Relaxed structures from a DFT study of Sb on Mg's site in MgAl2O4 (Fd-3m)

They can include metastable forms and reference structures, such as a clean host or a free molecule. Learned potentials proposed many of the starting structures, and made any amorphous part.

A periodic cell (Al52Mg25O104Sb, charge -1), relaxed in r2SCAN with forces of up to 0.30 eV/Å left:
182
Lattice="12.1271 4.0424 0 4.0424 0 12.1271 0 -12.1271 4.0424" pbc="T T T"
Mg 9.068 0.997 0.993
O 1.907 -2.247 1.905
O 9.962 -2.106 1.885
O 4.261 0.116 1.902
O 12.209 0.061 1.901
Al 2.017 -4.08 2.014
Al 8.071 -2.018 2.014
Al 6.093 0.006 2.018
O 3.936 -4.172 2.121
O 6.177 -1.907 2.122
O 7.972 -0.11 2.134
Al 12.094 1.941 2.058
O 10.153 2.066 2.163
Mg 2.927 -0.908 2.928
Mg 7.073 -5.037 3.019
Mg 11.084 -1.032 3.036
O 11.857 -5.791 3.774
O 6.17 -8.192 3.919
O 3.936 -5.945 3.929
O 2.127 -4.171 3.928
O 10.138 -4.073 3.895
O 7.951 -1.905 3.931
O 6.178 -0.102 3.937
Al 8.079 -8.077 4.027
Al 2.023 -6.066 4.038
Al 10.089 -6.031 4.008
Al 4.028 -4.02 4.023
Al 12.099 -4.025 4.013
Al 6.031 -2.005 4.024
O 11.989 2.074 3.986
O 8.172 -6.169 4.142
O 5.938 -3.919 4.135
O 4.113 -2.099 4.118
Al 8.073 -0.01 4.055
Al 10.078 1.998 4.062
O 4.16 -10.225 4.161
O 9.963 -7.975 4.154
O 1.918 -7.946 4.16
O 12.237 -2.117 4.15
O 9.976 0.088 4.171
O 8.171 1.896 4.176
O 1.906 0.112 4.267
Mg 5.071 -7.053 5.036
Mg 9.07 -3.004 5.058
Mg 5.065 0.994 5.078
Mg 13.159 0.991 5.065
Sb 1.304 -11.412 5.348
O 5.998 -10.192 5.943
O 8.156 -7.973 5.95
O 9.962 -6.18 5.948
O 4.141 -3.918 5.938
O 5.935 -2.122 5.937
O 1.919 -6.138 5.959
Al 8.076 -6.052 6.048
Al 6.053 -4.031 6.047
O 12.247 -3.903 5.956
Al 4.023 -2.006 6.039
O 8.185 0.099 5.969
O 9.977 1.893 5.977
Al 4.119 -10.074 6.099
Al 10.025 -8.106 6.081
Al 2.043 -8.009 6.086
Al 12.127 -2.017 6.058
Al 10.101 -0.007 6.071
Al 8.073 2.016 6.076
O 3.998 -8.135 6.207
O 6.171 -5.936 6.165
O 7.962 -4.144 6.158
O 2.121 -1.915 6.192
O 10.219 -1.909 6.171
O 3.929 -0.105 6.192
O 12.019 -0.112 6.177
O 2.271 -9.8 6.314
O 11.816 -8.336 6.313
Mg 11.149 -5.088 7.024
Mg 7.077 -9.089 7.101
Mg 3.045 -5.036 7.08
Mg 7.072 -1.034 7.068
O 3.988 -9.971 8.029
O 10.151 -8.231 8.037
O 2.166 -8.137 8.04
O 7.97 -5.95 7.962
O 6.176 -4.147 7.955
O 3.932 -1.913 7.966
O 12.024 -1.905 7.972
O 10.226 -0.116 7.972
Al 4.062 -8.057 8.106
Al 6.069 -6.049 8.082
Al 8.098 -4.05 8.059
Al 10.12 -2.038 8.068
Al 4.039 0.001 8.086
Al 12.132 0.002 8.08
Al 14.155 2.024 8.092
Al 2.059 -10.077 8.165
Al 12.094 -8.125 8.161
O 5.971 -7.953 8.213
O 12.249 -6.189 8.199
O 4.168 -6.143 8.206
O 10.016 -3.956 8.162
O 8.215 -2.152 8.161
O 5.959 0.107 8.162
O 14.043 0.119 8.197
O 12.239 1.914 8.197
Mg 9.069 -7.062 9.107
Mg 5.044 -3.046 9.069
Mg 13.126 -3.013 9.113
Mg 9.113 1.019 9.071
O 4.165 -7.951 10.015
O 12.21 -7.97 10.042
O 5.963 -6.158 9.998
O 14.029 -6.149 10.046
O 8.213 -3.956 9.963
O 10.016 -2.154 9.966
Al 6.088 -0.021 10.03
O 4.162 0.106 9.969
O 12.241 0.12 9.988
O 14.047 1.928 10.002
Al 6.068 -8.072 10.114
Al 14.142 -8.082 10.143
Al 12.118 -6.06 10.112
Al 4.044 -6.047 10.107
Al 10.11 -4.056 10.081
Al 8.107 -2.045 10.071
Al 14.149 0.016 10.104
Al 12.132 2.03 10.102
O 6.172 -9.988 10.225
O 7.97 -8.192 10.227
O 10.208 -5.957 10.211
O 12.007 -4.155 10.205
O 3.927 -4.139 10.211
O 6.21 -1.976 10.154
O 14.254 -1.889 10.209
O 8.042 -0.147 10.154
O 10.216 2.135 10.205
Mg 3.036 -9.064 11.138
Mg 11.095 -9.11 11.129
Mg 7.099 -5.055 11.101
Mg 11.116 -1.015 11.079
Mg 15.183 3.071 11.14
O 6.317 -0.252 11.82
O 7.971 -9.993 12.02
O 6.174 -8.185 12.018
O 14.252 -8.197 12.027
O 3.919 -5.94 12
O 11.994 -5.947 12.009
O 10.205 -4.158 12.001
O 8.031 -1.969 11.984
O 14.249 -0.097 12.005
O 12.016 2.139 12.003
Al 6.057 -10.096 12.128
Al 8.077 -8.088 12.137
Al 10.098 -6.063 12.124
Al 4.031 -4.044 12.119
Al 12.111 -4.032 12.115
Al 6.102 -2.1 12.094
Al 14.131 -2.007 12.114
Al 8.163 -0.038 12.094
O 4.152 -10.213 12.225
O 9.985 -7.978 12.24
O 8.193 -6.18 12.239
O 5.945 -3.978 12.211
O 14.009 -3.903 12.209
O 4.163 -2.135 12.248
O 12.218 -2.116 12.216
O 10.041 0.121 12.209
Mg 13.107 -7.076 13.113
Mg 5.054 -7.044 13.109
Mg 9.111 -3.05 13.152
O 5.957 -10.223 14.012
O 8.183 -7.984 14.049
O 9.994 -6.176 14.038
O 12.204 -3.911 14.009
Al 4.013 -10.076 14.135
Al 10.096 -8.086 14.145
Al 14.127 -4.024 14.127
O 12.005 -8.193 14.245
O 3.897 -8.117 14.18
Al 8.087 -6.073 14.154
O 14.182 -5.919 14.18
O 6.178 -5.963 14.253
Mg 7.037 -9.119 15.183
Al 10.114 -10.098 16.157

A periodic cell (Al52Mg25O104Sb, atomic moments summing to 0.6 μB), relaxed in r2SCAN with forces of up to 0.14 eV/Å left:
182
Lattice="12.1271 4.0424 0 4.0424 0 12.1271 0 -12.1271 4.0424" pbc="T T T"
Mg 9.07 0.997 1
O 1.9 -2.174 1.901
O 9.98 -2.119 1.9
O 4.195 0.121 1.898
O 12.225 0.08 1.907
Al 2.023 -4.059 2.021
Al 8.077 -2.019 2.017
Al 6.078 -0.001 2.023
O 3.933 -4.157 2.126
O 6.17 -1.908 2.127
O 7.969 -0.113 2.137
Al 12.087 1.947 2.054
O 10.165 2.082 2.157
Mg 7.077 -5.045 3.026
Mg 2.993 -0.972 2.993
Mg 11.097 -1.023 3.039
O 11.923 -5.853 3.837
O 6.168 -8.193 3.925
O 3.934 -5.945 3.928
O 2.13 -4.152 3.927
O 10.179 -4.114 3.916
O 7.96 -1.91 3.931
O 6.169 -0.108 3.934
Al 8.078 -8.082 4.032
Al 2.024 -6.056 4.036
Al 10.092 -6.049 4.028
Al 4.038 -4.031 4.034
Al 12.114 -4.024 4.026
Al 6.048 -2.017 4.034
O 11.995 2.09 3.974
O 8.185 -6.173 4.149
O 5.947 -3.926 4.142
O 4.132 -2.114 4.135
Al 8.075 -0.007 4.052
Al 10.08 2.001 4.064
O 4.149 -10.224 4.161
O 1.921 -7.955 4.162
O 9.978 -7.98 4.162
O 12.241 -2.121 4.153
O 1.902 0.12 4.198
O 9.982 0.094 4.166
O 8.176 1.899 4.172
Mg 5.069 -7.052 5.04
Mg 9.083 -3.016 5.053
Mg 5.068 1.003 5.075
Mg 13.149 0.995 5.067
Sb 1.222 -11.33 5.264
O 5.983 -10.206 5.948
O 4.148 -3.925 5.946
O 5.945 -2.127 5.944
O 8.161 -7.974 5.952
O 9.979 -6.184 5.957
O 1.918 -6.138 5.955
O 12.252 -3.914 5.958
O 8.186 0.101 5.964
O 9.984 1.898 5.972
Al 4.117 -10.066 6.094
Al 10.024 -8.109 6.087
Al 2.047 -8.002 6.087
Al 8.077 -6.054 6.057
Al 6.061 -4.036 6.055
Al 4.035 -2.016 6.052
Al 12.126 -2.013 6.062
Al 10.101 -0.006 6.07
Al 8.078 2.018 6.076
Al 14.148 4.041 6.083
O 3.983 -8.146 6.2
O 6.173 -5.941 6.17
O 7.973 -4.148 6.164
O 2.127 -1.91 6.179
O 10.219 -1.913 6.171
O 3.928 -0.109 6.176
O 12.016 -0.11 6.177
O 2.24 -9.83 6.281
O 11.852 -8.304 6.286
Mg 7.074 -9.093 7.098
Mg 11.131 -5.064 7.052
Mg 3.044 -5.039 7.083
Mg 7.079 -1.031 7.069
O 3.975 -9.975 8.015
O 10.164 -8.221 8.024
O 2.159 -8.147 8.023
O 7.974 -5.95 7.968
O 6.179 -4.148 7.962
O 3.929 -1.912 7.967
O 12.023 -1.908 7.973
O 10.224 -0.117 7.971
Al 4.063 -8.057 8.106
Al 6.07 -6.051 8.087
Al 8.096 -4.047 8.069
Al 10.117 -2.032 8.075
Al 4.037 0 8.08
Al 12.13 0.001 8.083
Al 14.148 2.023 8.088
Al 2.054 -10.067 8.16
Al 12.088 -8.117 8.159
O 5.967 -7.959 8.21
O 12.25 -6.185 8.191
O 4.165 -6.15 8.207
O 10.011 -3.946 8.178
O 8.212 -2.146 8.175
O 5.956 0.108 8.163
O 14.042 0.116 8.195
O 12.236 1.913 8.194
Mg 9.074 -7.064 9.111
Mg 5.045 -3.046 9.072
Mg 13.132 -3.012 9.112
Mg 9.113 1.018 9.074
O 4.162 -7.956 10.012
O 12.227 -7.971 10.026
O 5.961 -6.16 10.002
O 14.036 -6.163 10.028
O 8.21 -3.948 9.977
O 10.012 -2.148 9.979
Al 6.09 -0.025 10.026
O 4.164 0.102 9.98
O 12.239 0.115 9.993
O 14.041 1.923 9.999
Al 6.068 -8.072 10.116
Al 12.121 -6.057 10.113
Al 4.046 -6.049 10.111
Al 10.113 -4.052 10.092
Al 8.106 -2.042 10.079
Al 14.148 0.012 10.105
Al 12.13 2.026 10.101
O 6.174 -9.986 10.224
O 7.971 -8.193 10.229
O 10.217 -5.957 10.213
O 12.018 -4.155 10.21
O 3.93 -4.139 10.217
O 6.201 -1.961 10.167
O 14.258 -1.894 10.216
O 8.026 -0.137 10.166
O 10.215 2.135 10.21
Mg 3.039 -9.074 11.132
Mg 11.103 -9.104 11.126
Mg 7.092 -5.053 11.109
Mg 11.12 -1.017 11.095
Mg 15.165 3.048 11.123
O 6.287 -0.219 11.852
O 7.973 -9.991 12.022
O 6.175 -8.187 12.024
O 14.255 -8.196 12.023
O 12.01 -5.95 12.014
O 3.924 -5.942 12.012
O 10.216 -4.157 12.008
O 8.017 -1.953 11.994
O 14.254 -0.099 12.013
O 12.014 2.135 12.008
Al 6.063 -10.096 12.126
Al 8.083 -8.082 12.135
Al 10.106 -6.063 12.126
Al 4.032 -4.043 12.121
Al 12.122 -4.037 12.122
Al 6.096 -2.094 12.088
Al 14.139 -2.01 12.123
Al 8.16 -0.032 12.086
O 4.155 -10.216 12.232
O 9.993 -7.974 12.24
O 8.198 -6.172 12.238
O 5.949 -3.96 12.227
O 14.026 -3.915 12.226
O 4.162 -2.123 12.248
O 12.228 -2.124 12.227
O 10.026 0.116 12.224
Mg 5.054 -7.054 13.124
Mg 13.124 -7.074 13.126
Mg 9.112 -3.049 13.144
O 5.961 -10.227 14.024
O 8.189 -7.976 14.045
O 9.997 -6.171 14.038
O 12.223 -3.921 14.025
Al 4.03 -10.092 14.135
Al 10.101 -8.082 14.146
Al 8.088 -6.065 14.149
Al 14.138 -4.031 14.138
O 3.918 -8.156 14.219
O 14.224 -5.937 14.222
O 12.013 -8.193 14.252
O 6.178 -5.956 14.255
Mg 7.06 -9.1 15.165
Al 10.112 -10.098 16.159

A periodic cell (Al52Mg25O104Sb, charge +2, atomic moments summing to 0.9 μB), relaxed in r2SCAN:
182
Lattice="12.1271 4.0424 0 4.0424 0 12.1271 0 -12.1271 4.0424" pbc="T T T"
Mg 9.093 1.005 1.006
O 1.902 -2.12 1.9
O 10.001 -2.139 1.915
O 4.141 0.117 1.901
O 12.24 0.087 1.906
Al 2.03 -4.06 2.025
Al 8.087 -2.025 2.024
Al 6.087 -0.011 2.029
Al 12.117 1.938 2.029
O 3.929 -4.152 2.13
O 6.172 -1.91 2.129
O 7.985 -0.113 2.132
O 10.224 2.139 2.125
Mg 7.057 -5.046 3.025
Mg 3.049 -1.029 3.049
Mg 11.103 -1.011 3.032
O 6.164 -8.2 3.932
O 3.928 -5.954 3.933
O 11.993 -5.931 3.908
O 10.223 -4.16 3.937
O 2.13 -4.144 3.927
O 7.976 -1.911 3.932
O 6.173 -0.107 3.928
O 12.023 2.139 3.923
Al 8.065 -8.089 4.033
Al 10.021 -6.052 4.032
Al 2.03 -6.045 4.037
Al 4.048 -4.042 4.046
Al 12.117 -3.96 4.033
Al 6.068 -2.024 4.045
Al 8.089 -0.001 4.042
Al 10.101 2.015 4.049
O 1.901 0.119 4.14
O 10.002 0.117 4.15
O 8.202 1.915 4.147
O 4.14 -10.227 4.16
O 1.902 -7.987 4.163
O 10.008 -7.964 4.16
O 8.17 -6.174 4.154
O 5.953 -3.933 4.154
O 4.158 -2.135 4.155
O 12.24 -2.11 4.156
Sb 1.012 -11.116 5.052
Mg 5.055 -7.067 5.05
Mg 9.088 -3.028 5.055
Mg 5.058 1.006 5.054
Mg 13.139 1.008 5.06
O 5.975 -10.22 5.95
O 8.172 -7.971 5.95
O 10.007 -6.18 5.945
O 12.244 -3.944 5.946
O 8.199 0.116 5.947
O 10.001 1.918 5.95
O 1.909 -6.15 5.953
O 4.151 -3.931 5.954
O 5.955 -2.131 5.953
Al 4.125 -10.097 6.073
Al 10.023 -8.093 6.072
Al 2.03 -8.001 6.075
Al 8.062 -6.052 6.073
Al 6.06 -4.039 6.065
Al 4.046 -2.026 6.062
Al 12.117 -1.999 6.075
Al 10.106 0.004 6.065
Al 14.152 4.033 6.082
O 2.155 -9.972 6.198
O 3.925 -8.202 6.169
O 11.994 -8.217 6.195
O 6.167 -5.951 6.176
O 7.977 -4.153 6.175
O 2.129 -1.907 6.173
O 10.216 -1.913 6.171
O 3.927 -0.11 6.166
O 12.015 -0.104 6.175
Mg 7.074 -9.096 7.087
Mg 3.037 -5.037 7.081
Mg 11.094 -5.031 7.096
Mg 7.084 -1.014 7.054
O 3.925 -10.001 7.966
O 2.125 -8.202 7.968
O 10.222 -8.189 7.966
O 7.976 -5.955 7.973
O 6.173 -4.153 7.975
O 3.933 -1.908 7.975
O 12.015 -1.914 7.973
O 10.214 -0.11 7.974
Al 4.048 -8.077 8.09
Al 6.059 -6.061 8.084
Al 8.077 -4.039 8.089
Al 10.101 -2.015 8.088
Al 4.037 -0.01 8.066
Al 12.125 0.003 8.088
Al 14.144 2.015 8.086
Al 2.03 -10.096 8.167
Al 12.116 -8.095 8.167
O 5.947 -7.977 8.188
O 4.145 -6.177 8.19
O 12.243 -6.182 8.183
O 9.985 -3.922 8.204
O 8.188 -2.124 8.199
O 5.953 0.112 8.169
O 14.036 0.11 8.195
O 12.236 1.912 8.196
Mg 9.09 -7.072 9.101
Mg 5.05 -3.037 9.088
Mg 13.134 -3.025 9.099
Mg 9.101 1.013 9.09
O 4.147 -7.98 9.988
O 12.237 -7.973 10.018
O 5.947 -6.179 9.99
O 14.034 -6.177 10.017
O 8.187 -3.928 10.002
O 9.991 -2.125 10.003
Al 6.075 -0.011 10.021
O 4.162 0.118 10.007
O 12.237 0.108 9.996
O 14.035 1.905 9.993
Al 8.088 -10.103 10.102
Al 6.063 -8.085 10.101
Al 4.038 -6.066 10.102
Al 12.115 -6.054 10.127
Al 10.102 -4.038 10.112
Al 8.091 -2.028 10.099
Al 14.145 -0.005 10.103
Al 12.128 2.017 10.1
O 6.175 -9.994 10.205
O 7.974 -8.195 10.214
O 10.216 -5.952 10.213
O 3.934 -4.152 10.216
O 12.019 -4.153 10.214
O 6.168 -1.904 10.222
O 14.257 -1.913 10.216
O 7.967 -0.105 10.223
O 10.215 2.13 10.219
Mg 3.031 -9.083 11.116
Mg 11.109 -9.102 11.133
Mg 7.077 -5.072 11.106
Mg 11.135 -1.021 11.113
Mg 15.141 3.013 11.098
O 7.973 -9.998 12.017
O 6.17 -8.199 12.016
O 14.262 -8.195 12.025
O 3.93 -5.964 12.014
O 12.014 -5.951 12.023
O 10.215 -4.152 12.017
O 7.967 -1.904 12.021
O 6.196 -0.135 11.992
O 14.261 -0.111 12.019
O 12.024 2.136 12.017
Al 6.074 -10.098 12.103
Al 8.087 -8.082 12.122
Al 10.102 -6.063 12.129
Al 4.033 -4.066 12.115
Al 12.124 -4.043 12.13
Al 6.074 -2.106 12.114
Al 14.148 -2.026 12.126
Al 8.169 -0.012 12.116
Al 10.123 2.025 12.117
O 4.155 -10.219 12.215
O 9.995 -7.973 12.237
O 8.193 -6.174 12.235
O 5.952 -3.958 12.237
O 14.04 -3.939 12.243
O 4.161 -2.122 12.244
O 12.242 -2.137 12.243
O 10.021 0.11 12.238
Mg 5.056 -7.073 13.132
Mg 13.129 -7.076 13.135
Mg 9.1 -3.038 13.139
O 5.945 -10.226 14.048
O 8.196 -7.972 14.031
O 9.994 -6.174 14.038
O 12.24 -3.937 14.044
Al 4.033 -10.097 14.065
Al 10.104 -8.082 14.141
Al 8.089 -6.064 14.144
Al 14.14 -4.037 14.142
O 3.938 -8.203 14.266
O 12.017 -8.194 14.262
O 6.173 -5.961 14.263
O 14.265 -5.959 14.265
Mg 7.091 -9.078 15.14

A periodic cell (Al24Mg11O48Sb, charge +3), relaxed in HSE06:
84
Lattice="-8.0847 -4.0424 4.0424 -4.0424 4.0424 8.0847 -4.0424 8.0847 -4.0424" pbc="T T T"
Al -4.036 5.948 -2.023
O -5.914 6.196 -1.933
O -4.122 6.206 -0.151
O -10.041 3.969 -0.061
O -5.917 7.988 -0.146
Al -2.119 2.012 -0.001
Al -7.982 4.047 -0.003
Al -6.036 6.075 -0.019
O -3.953 1.898 0.118
O -6.139 4.171 0.099
O -7.974 5.956 0.104
Mg -7.08 1.009 1.017
Sb -11.115 5.058 1.006
Mg -7.072 9.094 1.003
O -3.95 0.115 1.902
O -10.217 1.898 1.905
O -2.11 1.894 1.896
O -7.982 4.175 1.889
O -6.135 5.96 1.884
Al -2.115 -0.003 2.014
Al -4.059 2.026 2.024
Al -6.035 4.04 2.019
Al -7.978 6.067 2.011
O -5.963 2.14 2.129
O -4.14 3.925 2.115
O -12.184 3.97 2.082
O -10.037 6.134 2.085
O -8.22 7.945 2.114
O -8.182 -0.147 2.158
Mg -5.051 -0.991 3.01
Mg -9.081 3.036 3.042
Mg -5.033 7.054 3.029
O -9.964 -0.147 3.94
O -4.152 2.13 3.928
O -5.945 3.949 3.919
O -8.228 6.15 3.894
O -10.009 7.944 3.902
O -8.152 -1.954 3.97
Al -8.084 0.103 4.039
Al -6.056 2.047 4.028
Al -4.045 4.034 4.017
Al -8.092 8.051 4.03
Al -12.126 4.047 4.141
O -10.233 4.175 4.14
O -12.019 5.956 4.148
Al -10.111 6.067 4.145
O -6.186 0.098 4.159
O -7.968 1.94 4.155
O -6.176 8.14 4.156
O -7.965 9.981 4.158
Mg -11.105 1.009 5.042
Mg -7.072 5.049 5.05
Mg -11.119 9.094 5.051
O -7.963 0.098 5.937
O -6.182 1.938 5.94
O -7.966 8.14 5.947
O -12.024 4.171 5.983
O -3.918 4.157 5.967
O -10.239 5.961 5.987
Al -6.065 0.103 6.057
Al -8.094 2.047 6.066
Al -10.103 4.04 6.087
Al -12.142 6.075 6.087
Al -6.05 8.047 6.073
O -9.994 2.14 6.16
O -8.203 3.949 6.178
O -5.918 6.144 6.205
O -14.055 6.196 6.209
O -12.268 7.989 6.205
Mg -9.113 -0.991 7.071
Mg -5.064 3.02 7.058
Mg -9.094 7.054 7.09
O -8.194 2.13 7.971
O -10.008 3.925 7.982
O -12.274 6.206 8
Al -10.098 2.026 8.064
Al -8.106 4.033 8.078
Al -14.146 5.949 8.087
O -10.221 0.115 8.172
O -12.005 1.898 8.169
O -6.155 4.157 8.205
Al -10.109 -0.002 10.007
O -10.227 1.894 10.013
Al -12.123 2.012 10.003

A periodic cell (Al24Mg11O48Sb, charge +2, net moment 1 μB), relaxed in HSE06 with forces of up to 0.11 eV/Å left:
84
Lattice="-8.0847 -4.0424 4.0424 -4.0424 4.0424 8.0847 -4.0424 8.0847 -4.0424" pbc="T T T"
Al -4.048 5.981 -2.014
O -5.942 6.178 -1.918
O -9.982 3.913 -0.128
O -4.14 6.183 -0.124
O -5.942 7.976 -0.123
Al -2.099 2.023 -0.009
Al -8.006 4.035 -0.011
Al -6.05 6.067 -0.009
O -3.95 1.903 0.113
O -6.151 4.161 0.106
O -7.979 5.949 0.111
Mg -7.07 1.008 1.01
Sb -11.112 5.057 1.01
Mg -7.075 9.097 1.002
O -3.948 0.114 1.903
O -10.222 1.91 1.901
O -2.117 1.898 1.899
O -7.983 4.166 1.895
O -6.148 5.954 1.896
Al -2.097 -0.009 2.023
Al -4.052 2.025 2.022
Al -6.049 4.038 2.022
Al -8.003 6.073 2.025
O -8.191 -0.123 2.137
O -5.957 2.135 2.131
O -12.25 3.913 2.14
O -4.148 3.925 2.124
O -9.974 6.195 2.148
O -8.199 7.968 2.125
Mg -5.049 -1 3.017
Mg -9.085 3.03 3.038
Mg -5.043 7.065 3.029
O -8.211 -1.898 3.912
O -9.985 -0.123 3.932
O -4.153 2.131 3.927
O -5.947 3.938 3.924
O -8.202 6.164 3.92
O -9.997 7.968 3.924
Al -8.09 0.078 4.033
Al -6.058 2.033 4.032
Al -4.045 4.036 4.027
Al -8.088 8.068 4.035
Al -12.133 4.035 4.117
O -10.227 4.166 4.139
O -12.011 5.949 4.143
Al -10.097 6.073 4.12
O -6.181 0.098 4.158
O -7.969 1.93 4.153
O -6.176 8.165 4.155
O -7.963 9.993 4.159
Mg -11.12 9.097 5.048
Mg -11.112 1.008 5.053
Mg -7.072 5.045 5.051
O -7.964 0.098 5.941
O -6.178 1.93 5.944
O -7.967 8.165 5.947
O -12.017 4.161 5.971
O -3.921 4.156 5.962
O -10.226 5.954 5.974
Al -6.055 0.079 6.067
Al -8.09 2.033 6.064
Al -10.101 4.038 6.074
Al -12.132 6.067 6.072
Al -6.055 8.067 6.067
O -9.992 2.135 6.165
O -8.199 3.937 6.175
O -14.04 6.178 6.18
O -5.94 6.161 6.182
O -12.245 7.976 6.18
Mg -9.106 -1 7.073
Mg -5.06 3.023 7.063
Mg -9.093 7.065 7.08
O -8.196 2.131 7.969
O -9.999 3.925 7.975
O -12.247 6.183 7.982
Al -10.101 2.025 8.071
Al -8.096 4.036 8.078
Al -14.136 5.981 8.074
O -10.219 0.113 8.175
O -12.01 1.903 8.172
O -6.16 4.156 8.201
Al -10.099 -0.009 10.026
O -10.224 1.898 10.006
Al -12.131 2.023 10.023

A periodic cell (Al24Mg11O48Sb, charge +1), relaxed in HSE06 with forces of up to 0.24 eV/Å left:
84
Lattice="-8.0847 -4.0424 4.0424 -4.0424 4.0424 8.0847 -4.0424 8.0847 -4.0424" pbc="T T T"
Al -4.07 6.005 -2.005
O -5.983 6.151 -1.9
O -9.927 3.858 -0.194
O -4.171 6.151 -0.095
O -5.982 7.954 -0.094
Al -2.085 2.036 -0.022
Al -8.033 4.015 -0.024
Al -6.074 6.052 0.002
O -3.951 1.904 0.108
O -6.17 4.142 0.111
O -7.994 5.937 0.117
Mg -7.063 1.005 0.999
Sb -11.121 5.042 1.006
Mg -7.086 9.096 1.001
O -3.951 0.109 1.904
O -10.233 1.921 1.895
O -2.133 1.898 1.9
O -7.989 4.154 1.9
O -6.172 5.942 1.911
Al -2.088 -0.024 2.038
Al -4.056 2.021 2.021
Al -6.066 4.031 2.023
Al -8.036 6.076 2.037
O -8.21 -0.093 2.107
O -5.962 2.128 2.131
O -4.16 3.92 2.129
O -8.184 7.989 2.138
O -12.322 3.858 2.201
O -9.935 6.241 2.193
Mg -5.057 -1.012 3.023
Mg -9.096 3.022 3.031
Mg -5.058 7.068 3.028
O -8.268 -1.842 3.86
O -10.021 -0.093 3.918
O -4.161 2.128 3.927
O -5.957 3.929 3.927
O -8.185 6.177 3.943
O -9.99 7.99 3.944
Al -8.109 0.055 4.019
Al -6.066 2.024 4.033
Al -4.053 4.034 4.03
Al -8.088 8.084 4.04
Al -12.151 4.015 4.096
O -10.227 4.154 4.139
O -12.011 5.937 4.134
Al -10.091 6.076 4.092
O -6.18 8.185 4.146
O -6.186 0.101 4.156
O -7.976 1.918 4.152
O -7.972 10.006 4.156
Mg -7.079 5.039 5.048
Mg -11.127 9.096 5.042
Mg -11.129 1.005 5.065
O -7.972 0.101 5.942
O -6.182 1.918 5.945
O -7.981 8.185 5.948
O -12.017 4.142 5.958
O -3.929 4.155 5.953
O -10.217 5.942 5.956
Al -6.051 0.053 6.077
Al -8.095 2.024 6.062
Al -10.105 4.031 6.062
Al -12.126 6.052 6.054
O -14.028 6.151 6.145
O -12.222 7.954 6.146
Al -6.072 8.085 6.056
O -9.996 2.128 6.166
O -8.201 3.929 6.171
O -5.974 6.178 6.154
Mg -9.105 -1.011 7.071
Mg -5.064 3.029 7.064
Mg -9.1 7.068 7.07
O -8.201 2.128 7.967
O -9.999 3.92 7.968
O -12.223 6.151 7.957
Al -10.107 2.021 8.072
Al -8.098 4.034 8.075
Al -14.133 6.005 8.058
O -10.224 0.109 8.177
O -12.019 1.904 8.177
O -6.175 4.156 8.199
Al -10.09 -0.024 10.04
O -10.228 1.898 9.995
Al -12.15 2.036 10.042

A periodic cell (Al24Mg11O48Sb, net moment 1 μB), relaxed in HSE06 with forces of up to 0.21 eV/Å left:
84
Lattice="-8.0847 -4.0424 4.0424 -4.0424 4.0424 8.0847 -4.0424 8.0847 -4.0424" pbc="T T T"
Al -4.086 5.994 -1.997
O -6.011 6.129 -1.887
O -9.893 3.823 -0.285
O -4.179 6.14 -0.083
O -6.011 7.941 -0.073
Al -2.039 2.029 -0.013
Al -8.026 4.006 -0.041
Al -6.085 6.051 0.004
O -3.946 1.903 0.111
O -6.164 4.144 0.105
O -8.005 5.931 0.121
Mg -7.063 1.007 1.005
Mg -7.099 9.109 0.989
Sb -10.898 4.809 1.23
O -3.975 0.1 1.914
O -10.239 1.876 1.889
O -2.158 1.893 1.913
O -7.947 4.155 1.896
O -6.168 5.95 1.91
Al -2.111 -0.029 2.043
Al -4.058 2.023 2.017
Al -6.062 4.038 2.018
Al -8.034 6.093 2.04
O -8.212 -0.086 2.089
O -5.959 2.136 2.122
O -4.163 3.929 2.126
O -8.169 8.018 2.147
O -12.413 3.823 2.235
O -9.912 6.34 2.215
Mg -5.093 -1.026 3.044
Mg -9.142 3.061 2.986
Mg -5.055 7.064 3.035
O -8.286 -1.815 3.842
O -10.039 -0.086 3.916
O -4.17 2.138 3.919
O -5.958 3.937 3.92
O -8.182 6.184 3.946
Al -8.11 0.025 4.018
Al -6.082 2.037 4.025
Al -4.053 4.04 4.028
O -9.98 8.018 3.959
Al -8.087 8.096 4.041
O -7.994 1.935 4.134
Al -12.169 4.006 4.102
O -12.007 5.931 4.123
Al -10.087 6.093 4.093
O -6.184 8.178 4.137
O -6.183 0.139 4.153
O -10.232 4.155 4.181
O -7.968 10.016 4.16
Mg -7.084 5.036 5.044
Mg -11.139 9.109 5.029
Mg -11.122 1.007 5.065
O -7.975 0.139 5.944
O -6.181 1.951 5.946
O -3.922 4.144 5.928
O -7.991 8.178 5.944
Al -8.103 2.037 6.046
O -12.023 4.144 5.963
O -10.217 5.95 5.959
Al -12.123 6.05 6.043
Al -6.054 0.084 6.074
Al -10.11 4.038 6.066
O -14.014 6.13 6.117
O -5.987 6.173 6.141
O -12.201 7.941 6.117
Al -6.071 8.071 6.057
O -10.006 2.136 6.169
O -8.207 3.937 6.17
Mg -9.084 -1.026 7.035
Mg -5.048 3.061 7.08
Mg -9.093 7.064 7.073
O -12.211 6.14 7.949
O -8.209 2.138 7.958
O -10.002 3.929 7.965
Al -14.125 5.994 8.042
Al -10.111 2.023 8.07
Al -8.1 4.04 8.075
O -10.214 0.1 8.153
O -12.017 1.903 8.182
O -6.199 4.145 8.206
Al -10.085 -0.029 10.017
O -10.214 1.893 9.97
Al -12.141 2.028 10.089
